- Pt2IrNb3 (P4/mmm, #123), (110) surface plane, thickness t = 4.0 Å: HSE06 work function 4.3 eV
- Zn2Pt7Ca3 (C2/m, #12), neutral missing Zn atom, 36 atoms/cell: PBEsol density of states within about 0.4 eV of the Fermi level 0.526 states/eV per atom
- Ti3HfCN3 (Pm-3m), Sn substituting for Hf, 1 in 4: HSE12s density of states within about 0.4 eV of the Fermi level 0.312 states/eV per atom
- ordered Ta0.5Nb0.5Mo3 (P4/mmm, #123): r²SCAN+rVV10 density of states within about 0.4 eV of the Fermi level 0.487 states/eV per atom
- HgCd5SeTe5 (P3m1, #156), neutral missing Cd atom (site 5 of 5), 36 atoms/cell: r2SCAN (remark: doubtful: the moment doesn't fit the electron count, so bands are partly filled on this k-mesh) calculated widest gap near the Fermi level 0.419 eV, calculated gap between filled and empty levels 0.000 eV
- IrMgO4 (P2_1/c, #14), (001) surface plane, thickness t = 7.5 Å: SG4 work function 5.6 eV
- Co2AlSi2 (P-3m1), Na substituting for Si, 25% Na: HSE06 density of states within about 0.4 eV of the Fermi level 0.273 states/eV per atom
- Zr3Pd4Sb2As2 (I-42m): r2SCAN hole mass (harmonic mean over directions) 0.402 m_e
- AgPd14Mn (P4/mmm, #123), neutral B interstitial, 32 atoms/cell: r2SCAN density of states within about 0.4 eV of the Fermi level 1.008 states/eV per atom, spin polarisation near the Fermi level -13.14 %, largest spin moment on one atom 4.285 μB
- LiAgAl2Se4 (I-4): HSE06 calculated widest gap near the Fermi level 3.136 eV, calculated gap between filled and empty levels 3.136 eV
- AgPd14Hf (P4/mmm, #123), neutral missing Pd atom (site 1 of 5), 32 atoms/cell: AM05 density of states within about 0.4 eV of the Fermi level 1.103 states/eV per atom
- YSrSb (I4/mmm, #139): revTPSS (remark: doubtful: it includes the strain energy of another functional's geometry) formation energy -0.9 eV per atom
- cubic HgF2, (110) surface plane, thickness t = 9.8 Å: BEEF-vdW (remark: doubtful: it includes the strain energy of another functional's geometry) surface energy 0.4 J/m²
- YFe2Ge2 (I4/mmm), (100) surface, 5.9 Å film: PBEsol surface energy 2.0 J/m²
- MnCsBr3 (P6_3/mmc, #194): PBEsol (remark: not the ground state) largest spin moment on one atom 4.457 μB [experimental value: ordered moment 3.3 μB (for Mn, neutron diffraction)]
- SrPbSe2 (P4/mmm), (110) surface, 15.4 Å film: HSE06 ionization potential 4.5 eV
- Nb2TiZrSi8 (C222, #21): r2SCAN density 5.109 g/cm³, mean distance to the nearest neighbour 2.557 Å, lattice constant a 8.425 Å, lattice constant b 8.684 Å, lattice constant c 4.883 Å, mean distance from Ti to its 14 nearest neighbours 2.863 Å
- RuScK2O6 (Fm-3m, #225), La at the Sc position, 1 of 4 replaced: HSE06 (remark: doubtful: it includes the strain energy of another functional's geometry) substitution energy 1.8 eV
- Fe2Ge (P-62m, #189), (10-10) surface plane, thickness t = 5.7 Å: r2SCAN mean distance to the nearest neighbour 2.474 Å, distance between the film's outermost nuclei 4.199 Å, shortest distance between two atoms 2.403 Å
- AgNCO (P2_1/m, #11), H at the O position, 1 of 8 replaced: r²SCAN+D3(BJ) lattice constant a 3.254 Å, lattice constant b 6.222 Å, lattice constant c 5.602 Å, mean distance from the doped site to its nearest neighbour 1.066 Å, change in volume per atom -0.111 %
- MnRbO2 (P-1, #2), S at the O position (site 4 of 6), 1 of 12 replaced: HLE16 (remark: not the ground state) net spin moment of the cell 24 μB, largest spin moment on one atom 4.060 μB
- BaPtCu (P-6m2), neutral Pt-on-Cu antisite, 24-atom cell: r2SCAN density of states within about 0.4 eV of the Fermi level 0.401 states/eV per atom
- W3NbS3Se5 (P3m1, #156), neutral antisite Nb on the W sublattice (site 3 of 3), 36 atoms per supercell, pure elements as reference: HSE06 (remark: doubtful: it includes the strain energy of another functional's geometry) formation energy -0.9 eV
- ZnBa2AsSb (Cmc2_1, #36): PET-OMat-S (machine-learned potential) volume 34 Å³ per atom